We ran r2SCANh on Ta₂NiBa₃O₉ (P3̄m1, no. 164) and found that its length of lattice vector a is 5.748 Å and its c-axis lattice parameter is 7.072 Å. Experimentally, it has a = 5.755, c = 7.075 Å (diffraction).
We ran DFT (PBE) on NaI (Fm3̄m, no. 225) and found that its E_form is -1.28 eV atom⁻¹. When NaI (Fm-3m) is measured, the formation enthalpy is -288 kJ/mol (298 K).
When C40 CrSi₂ (P6₂22, no. 180) is calculated with r2SCAN+rVV10, the length of lattice vector a is 4.359 Å and the c-axis lattice parameter is 6.306 Å. When it is measured, a = 4.422, c = 6.351 Å (hexagonal).
When InCuTe₂ (I4̄2d, no. 122) is calculated with r2SCAN meta-GGA, the length of lattice vector a is 6.249 Å and the c-axis lattice parameter is 12.477 Å. Experiment gives it a = 6.188, c = 12.406 Å (chalcopyrite).
We ran r2SCAN meta-GGA on α-SnO (P4/nmm, no. 129) and found that its length of lattice vector a is 3.808 Å and its c-axis lattice parameter is 4.938 Å. Experiment gives it a = 3.796 Å (litharge type (B10)).
When ZrCuRbSe₃ (Cmcm, no. 63) is calculated with BLYP, the cell volume per atom is 28.0 Å³/atom.
When antifluorite K₂Se (on the r2SCAN+rVV10 structure) is calculated with evGW0, the computed direct gap Eg^dir is 4.46 eV.
We ran PBEsol, at 300 K with vibrations, on the crystal relaxed again in that on spinel Cr₂ZnS₄ and found that its cell volume per atom is 17.4 Å³/atom. When Cr2ZnS4 (Fd-3m) is measured, the volume is 17.72 Å³/atom (diffraction).
We ran PBEsol-1/2 on Sn₂Ga₂S₅ (Pna2₁, no. 33) (on the r2SCAN structure) and found that its computed direct gap Eg^dir is 2.74 eV.
We ran PBE+U on GdFe₃B₄O₁₂ (R32, no. 155) and found that its E_form is -2.47 eV atom⁻¹.
We ran PBE0 on tetragonal Mn2Sb (P4/nmm) and found that its E_form is -0.22 eV atom⁻¹. When it is measured, the formation enthalpy is -7.8 kcal/mol (298 K).
We ran revPBE on Al₃SrLiN₄ (P1̄, no. 2) and found that its cell volume per atom is 12.0 Å³/atom.
We ran HSE06+D3 on orthorhombic FeGdO₃ and found that its E_form is -2.78 eV atom⁻¹. In experiments on it, the formation enthalpy is -1360 kJ/mol, or -2.82 eV/atom (298.15 K, solid-state electrochemical cells and DSC).
We ran revTPSS on C14 Al₂Zr (P6₃/mmc, no. 194) and found that its cell volume per atom is 17.4 Å³/atom.
When cubic SnCsCl₃ is calculated with PBE0, the cell volume per atom is 35.2 Å³/atom. As measured, it has a volume of 33.35 Å³/atom (diffraction).
When SrN₂O₆ (Pa3̄, no. 205) (on the r2SCAN structure) is calculated with DFT (PBEsol) (remark: on the structure from r²SCAN), the high-frequency dielectric constant is 2.59. Experimentally, it has an electronic permittivity of 2.46.
When Ba₄Ge₃S₉Cl₂ (P6₃, no. 173) is calculated with HSE06+D3, the length of lattice vector a is 9.679 Å and the c-axis lattice parameter is 11.922 Å. When it is measured, a = 9.82, c = 12.054 Å (hexagonal).
We ran LAK on zircon VDyO₄ and found that its elastic constant C33 is 313 GPa, its elastic constant C44 is 47.8 GPa and its elastic constant C66 is 19.6 GPa. In the lab, it shows a C66 of 15 GPa (tetragonal I4_1/amd, 298 K, Brillouin scattering).
When scheelite HfGeO₄ is calculated with r2SCAN+D3, the cell volume per atom is 10.3 Å³/atom. As measured, it has a volume of 10.34 Å³/atom (diffraction).
We ran HSEsol on tetragonal KO₂ and found that its E_form is -0.85 eV atom⁻¹. Experiment gives it a formation enthalpy of -284.9 kJ/mol (298.15 K).
We ran r2SCAN0 on plattnerite (PbO₂) and found that its cell volume per atom is 13.5 Å³/atom. Experimentally, PbO2 (P42/mnm) has a volume of 13.87 Å³/atom (diffraction).
We ran LAK on rock-salt TaC (Fm3̄m, no. 225) and found that its elastic constant C33 is 745 GPa, its elastic constant C44 is 194 GPa and its elastic constant C66 is 194 GPa. As measured, it has a C44 of 153 GPa (B1, single crystal, ultrasonics).
We ran rev-vdW-DF2 on Li4GeS4 (Pnma) and found that its cell volume per atom is 18.5 Å³/atom. In the lab, it shows a volume of 18.59 Å³/atom (diffraction).
We ran r2SCAN+rVV10 on SnMgSrSe₄ (Fdd2, no. 43) and found that its computed band-gap energy is 2.40 eV. Experiment gives SnMgSrSe4 (orthorhombic) a band gap of 1.8 eV.
When wurtzite-stannite MgCu₂SiS₄ (on the r2SCAN structure) is calculated with an optimally tuned hybrid with spin-orbit coupling, the computed direct gap Eg^dir is 3.44 eV. In experiments on it, the band gap is 3.2 eV (powder, UV/Vis/NIR diffuse reflectance).
We ran evGW0 on hexagonal perovskite Ta₄Ba₅O₁₅ (on the r2SCAN structure) and found that its computed band-gap energy is 5.33 eV. As measured, Ta4Ba5O15 (P-3m1) has a band gap of 4.5 eV (powder, diffuse reflectance).
We ran DFT-LDA on Tl₂TeBr₆ (P4/mnc, no. 128) and found that its cell volume per atom is 29.8 Å³/atom. As measured, it has a volume of 33.10 Å³/atom (diffraction).
We ran r2SCAN meta-GGA on half-Heusler CdLiP (F4̄3m, no. 216) and found that its E_form is -0.57 eV atom⁻¹.
When Heusler GaFeCo₂ is calculated with r2SCAN0, the m_spin(Co) is 1.98 μ_B and the m_spin(Fe) is 3.45 μ_B.
We ran PBE+D3 on cubic BiAgCs₂Br₆ (remark: the highest of several) and found that its ωLO(Γ) is 175 1/cm.
We ran rVV10 on ThOSe (P4/nmm, no. 129) and found that its length of lattice vector a is 4.077 Å and its c-axis lattice parameter is 7.177 Å. In experiments on it, a = 4.04, c = 7.02 Å (PbFCl type).
When A15 V₃Si is calculated with LAK, the m_spin(V) is 0.70 μ_B.